Simulation summary

orthorhombic Pca2_1 HfO2 with Al and Gd on 3.12% and 3.12% of the cation sites and compensating V_O on 1.56% of the O sites, stress-free, one quasi-random Hf30AlGdO63 cell | r2SCAN+rVV10 (remark: not checked against measurements) | lattice constant a 5.240 Å | lattice constant b 5.029 Å | lattice constant c 5.064 Å
Cu2 Ge1 Li1 (Fm-3m, No. 225) | r2SCAN | lattice constant a 5.832 Å [expt.: a = 5.892 Å (diffraction)]
rock salt AlN with Mg on 16.7% of the cation sites and V on 8.33% of the cation sites, stress-free, one quasi-random Al36Mg8V4N48 cell | r2SCAN (remark: not checked against measurements) | lattice constant a 4.098 Å
rs-ZnO with 58.3 cation% Mg, stress-free, one quasi-random Mg28Zn20O48 cell | r2SCAN+rVV10 (remark: not checked against measurements) | lattice constant a 4.221 Å
wurtzite AlN with Zn on 16.7% of the cation sites and Hf on 16.7% of the cation sites, (0001) film at -1% biaxial strain, one quasi-random Al32Zn8Hf8N48 cell | r2SCAN (remark: not checked against measurements) | lattice constant a 3.186 Å | lattice constant c 5.111 Å
wurtzite AlN with Mg on 25% of the cation sites and Hf on 25% of the cation sites, stress-free, one quasi-random Al24Mg12Hf12N48 cell | LDA (remark: not checked against measurements) | lattice constant a 3.310 Å | lattice constant c 4.895 Å
perovskite modification of KTaO3, (001) film at -3% biaxial strain, space group I4cm, pseudocubic axes a ≤ b | LDA (remark: not checked against measurements; functionals give different space groups) | lattice constant a 3.839 Å | lattice constant b 3.839 Å | lattice constant c 4.059 Å | volume per formula unit 59.81 Å³ | mean bond angle at the anions that join octahedra 170.9 degrees
Na-Ga co-doped wurtzite ZnO with 16.7% Na and 16.7% Ga on the cation sites, stress-free, one quasi-random Zn32Na8Ga8O48 cell | HSE06 (remark: not checked against measurements) | lattice constant a 3.298 Å | lattice constant c 5.259 Å
GaN:Zn,Hf (8.33 and 8.33 cat%, respectively), layered hexagonal structure with the layers fixed flat, stress-free, one quasi-random Ga40Zn4Hf4N48 cell | r2SCAN+rVV10 (remark: not checked against measurements) | lattice constant a 3.343 Å | lattice constant c 4.709 Å
layered hexagonal (held flat) GaN with Gd on 16.7% of the cation sites, clamped to the wurtzite phase's (0001) plane at +3% biaxial strain, one quasi-random Ga40Gd8N48 cell | PBEsol (remark: not checked against measurements) | lattice constant a 3.392 Å | lattice constant c 4.869 Å
vacancy-compensated Gd-doped Pca2₁ ZrO2, Gd on 6.25% of cation sites and vacancies on 1.56% of O sites, (111) film at +2% biaxial strain, one quasi-random Zr30Gd2O63 cell | r2SCAN+rVV10 (remark: not checked against measurements) | lattice constant a 5.318 Å | lattice constant b 5.129 Å | lattice constant c 5.162 Å
AlN (wurtzite), Sc content 33.3% of cation sites, (0001) film at -2% biaxial strain, one quasi-random Al32Sc16N48 cell | r2SCAN+rVV10 (remark: not checked against measurements) | lattice constant a 3.196 Å | lattice constant c 5.115 Å
(Zn, Zr)-codoped GaN in the rocksalt structure (12.5% and 12.5% of cation sites, respectively), stress-free, one quasi-random Ga36Zn6Zr6N48 cell | LDA (remark: not checked against measurements) | lattice constant a 4.256 Å
Pt (Fm-3m, No. 225) | r2SCAN (remark: a lower, probably false magnetic state was set aside) | lattice constant a 3.940 Å [expt.: a = 3.923 Å (cubic, 300 K)]
Ni2HfSb (P63/mmc) | r2SCAN | lattice constant a 4.179 Å | lattice constant c 8.228 Å
polar Pca2₁ ZrO2 with anion-site N at 3.12% and charge-compensating O vacancies at 1.56% of the O sites, (001) film at 0% biaxial strain, Zr32O61N2 cell | LDA (remark: not checked against measurements) | lattice constant a 5.208 Å | lattice constant b 5.020 Å | lattice constant c 5.050 Å